DFT results

compound  space group  system  functional  remark  result  measured
roterbärite (BiCuPdSe₃)  -  -  r2SCAN  -  modulus of rigidity (G) 18 GPa; Young's modulus 48 GPa  -
In1 Yb1 Zn1  No. 194  -  r2SCAN  -  calculated density 8.62 g/cm^3; energy relative to the most stable decomposition products 13 meV per atom; atomization energy per atom 2.44 eV/atom; DOS at E_F 0.68 per eV per atom  -
N3 Sc2 Ti1  No. 164  spin-orbit: if heavy  r2SCAN  -  α²F-weighted log-average phonon energy from r2SCAN, including any correction for SOC 39.9 meV; London magnetic penetration depth of the defect-free crystal (r2SCAN plus any SOC correction) 53 nm; ξ_clean 1649 nm; λ⟨ω²⟩ (r2SCAN, with any SOC correction) 821 meV²  -
As1 Cu1 Ge1 Se1  No. 29  -  HSE06  -  computed minimum direct band gap 0.74 eV  -
perovskite gadolinium indate  -  -  HSE06  -  computed minimum direct band gap 4.24 eV; computed E_g (with SOC) 4.23 eV  -
Cl1 Cr1 La1 O4  No. 14  -  r2SCAN+U  -  E_f -2.49 eV/atom  -
AgIn5Te8  P-42m  -  HSE06 with spin-orbit coupling where it matters, over all directions  -  conduction-band effective mass 0.13 m0  -
La4 Sc1 Te5  No. 166  -  r2SCAN+rVV10  -  bulk modulus K 62 GPa  -
SiBrCl2  C2/m  -  HSE06  -  average volume per atom 41.3 Å³ per atom  -
Hf1 O4 Zn2  No. 12  -  r2SCAN  -  bulk modulus K 111 GPa  -
As5 Cu6 Sr2  No. 139  -  r2SCAN  -  computed band gap E_g 0.00 eV  -
aluminum(III) oxide  No. 167  -  a learned potential, at 300 K with vibrations, on a structure that the potential relaxed and DFT didn't  -  volume at 300 K from a machine-learned potential including vibrational effects 8.50 Å³ per atom  volume 8.48 Å³/atom (diffraction)
Hg2ZnS3  Cc  -  HSE06  -  net spin moment 0.00 μB/atom  -
N4 Ti1 Y3  No. 65  -  r2SCAN  -  E_f -1.83 eV/atom  -
ordered ZnSe₀.₅S₀.₅  No. 115  -  r2SCAN+rVV10  -  modulus of rigidity (G) 32 GPa; Young's modulus 85 GPa  -
Ag1 Al6 La1  No. 123  -  r2SCAN  -  inverse absorption coefficient α⁻¹ at 30.4 nm from time-dependent density functional theory 56.2 nm; inverse absorption coefficient α⁻¹ at 58.4 nm from time-dependent density functional theory 28.5 nm; 30.4 nm reflectivity calculated with time-dependent DFT 0.27 %; 58.4 nm reflectivity calculated with time-dependent DFT 1.6 %  -
C1 Cl1 Gd1 N2  No. 11  -  r2SCAN with the gap of HSE06, with independent particles  -  k_film(248 nm) 0.09; refractive index n of the film at 248 nm 2.47  -
α-BaTi(PO₄)₂  -  -  r2SCAN  -  E_f -2.97 eV/atom  -
ZnFeF4  P2/c  -  r2SCAN+U  -  calculated density 4.64 g/cm^3; energy relative to the most stable decomposition products 15 meV per atom  -
Ge3 O6 W1  No. 15  -  a photodiode's simulation (drift-diffusion, with HSE06's gap and AMSET on r2SCAN's bands)  -  η × f_3dB 0.00 GHz  -
La4Ru3  I-43d  -  r2SCAN  -  calculated density 8.19 g/cm^3; energy relative to the most stable decomposition products 153 meV per atom; atomization energy per atom 5.07 eV/atom; DOS at E_F 0.23 per eV per atom  -
Pb3 Sn1 Te4  No. 65  -  r2SCAN+rVV10  -  average volume per atom 33.6 Å³ per atom  -
Cr1 Nb1 O6 Ra2  No. 194  -  Boltzmann equation in r2SCAN+U  without scattering by spins  ratio of maximum to minimum directional lattice thermal conductivity at 300 K from the Boltzmann transport equation with r2SCAN+U 1.07; lattice thermal conductivity along the least conductive direction at 300 K (BTE, r2SCAN+U) 4.41 W/(m K); r2SCAN+U direction-averaged lattice thermal conductivity κ_L at 300 K 4.52 W/(m K)  -
La3 Si2 Zn1  No. 63  element: Zn  r2SCAN+rVV10, harmonic  -  r2SCAN wavenumber of the lowest Γ-point optical phonon (negative when imaginary) 56 cm^-1; r2SCAN wavenumber of the highest optical mode at Γ excluding the non-analytical term 345 cm^-1; lowest r2SCAN vibrational frequency among modes that double the unit cell (negative for an imaginary mode) 30 cm^-1; most negative vibrational frequency with the r2SCAN meta-GGA (0 if all frequencies are real) 0 cm^-1; upper limit of the r2SCAN phonon spectrum 345 cm^-1; mean phonon wavenumber at the r²SCAN level 149 cm^-1  -